First-principles data

crystal	space group	case	theory	remark	result	experiment
Ga$_3$BP$_4$	R3m	-	DFT (PBEsol)	-	atomic volume 17.9 Å³ per atom	-
SrAl$_2$S$_4$	I422	+1.6% biaxial strain in the (110) plane	PET-OMat-S (machine-learned potential)	without LO-TO splitting	highest Γ-point phonon frequency 487 cm⁻¹	-
SnPbMg$_2$SeTe$_3$	Pm	-	BEEF-vdW	-	computed minimum vertical band gap 1.187 eV	-
W$_3$MoS$_4$O$_4$	Pm	-2% uniaxial strain along [100]	HISS	-	computed band gap 1.52 eV	-
Nb$_2$W$_3$Mo$_4$	P$\bar{3}$m1	-	HISS	-	electronic density of states near the Fermi level (within about 0.2 eV) 0.266 states/eV per atom	-
Gd$_2$La$_2$ON$_3$	Pm	-	DFT (PBEsol)	-	ν$_{VRH}$ 0.255; longitudinal wave speed c$_L$ in a polycrystal 5.579 km s⁻¹; v$_t$ (polycrystal) 3.201 km s⁻¹; elastic Debye temperature θ$_D$ 419.2 K	-
ZrAgCd$_2$	P4/mmm	on the lattice of ZrAgIn2	WC	-	computed band gap 0.00 eV	-
BeGaB	F$\bar{4}$3m	-	HISS	doubtful	computed minimum vertical band gap 1.892 eV	-
Al6P3As2Sb	Pmm2	-	DFT (r2SCAN)	-	atomic volume 22.6 Å³ per atom	-
La6As2SbBi3	C2/m	at 1.5 GPa	hybrid DFT (HSE06)	-	electronic density of states near the Fermi level (within about 0.4 eV) 0.112 states/eV per atom	-
Al4N2PAs	Cm	-	DFT (LDA)	doubtful: it includes the strain energy of another functional's geometry	heat of formation -0.82 eV per atom	-
Sn$_3$Ge$_8$Pb	P3m1	-2.25% biaxial strain in the (11-20) plane	DFT (PBEsol)	-	E$_{strain}$ 7.803 meV atom⁻¹; avg. in-plane stress (+ = tension) -2.167 GPa	-
scheelite-type CaMoO$_4$	I4$_1$/a	+1% biaxial strain in the (001) plane	optB86b-vdW+U	-	E$_{strain}$ 1.167 meV atom⁻¹; avg. in-plane stress (+ = tension) 1.664 GPa	-
Cd2Zn5S4Se3	R3m	-	DFT (PBEsol)	doubtful	static ε$_r$ 10.0	-
RuAsSe	P2$_1$/c	-	DFT (PBEsol)	-	atomic volume 17.3 Å³ per atom	-
Pb$_3$S$_2$Te	P$\bar{3}$m1	-	DFT (PBEsol)	without LO-TO splitting	highest Γ-point phonon frequency 219 cm⁻¹	-
CdPbSnSe$_2$Te	Imm2	-	DFT (LDA)	doubtful: it includes the strain energy of another functional's geometry	excess enthalpy over a mechanical mixture of Immm Pb$_2$SnSe$_2$Te and Immm Cd$_2$SnSe$_2$Te 14.36 meV atom⁻¹	-
Al$_5$As$_2$Sb$_3$	I$\bar{4}$m2	-	DFT (r2SCAN)	-	heat of formation -0.38 eV per atom	-
MoPt$_3$	R$\bar{3}$m	-	RPA@r2SCAN	-	heat of formation -0.16 eV per atom	-
LaRuRhAs$_2$	I$\bar{4}$m2	-	DFT (PBEsol)	without LO-TO splitting	highest Γ-point phonon frequency 270 cm⁻¹	-
Mo2Ru3Ni	P-6m2	-	RPA@r2SCAN	doubtful: it includes the strain energy of another functional's geometry	heat of formation 0.13 eV per atom	-
Hf$_4$N	Pm$\bar{3}$m	-	MACE-MPA-0 (machine-learned potential)	-	atomic volume 18.1 Å³ per atom	-
ZnGa$_2$Se$_4$	P$\bar{4}$2m	-	DFT (r2SCAN)	without LO-TO splitting	highest Γ-point phonon frequency 271 cm⁻¹	ZnGa2Se4 (alloy, I-42m): highest zone-centre phonon = 265.3 cm⁻¹ (Raman)
Cs$_3$TaS$_2$Se$_2$	Fmm2	+1% biaxial strain in the (001) plane	hybrid DFT (HSE06)	-	unit cell dimension a 10.88 Å; lattice constant b 13.53 Å; lattice parameter c 8.850 Å; calculated density 4.088 g/cm^3; average nearest-neighbor distance 2.776 Å; shortest center-to-vertex distance in the S coordination polyhedron 2.253 Å	-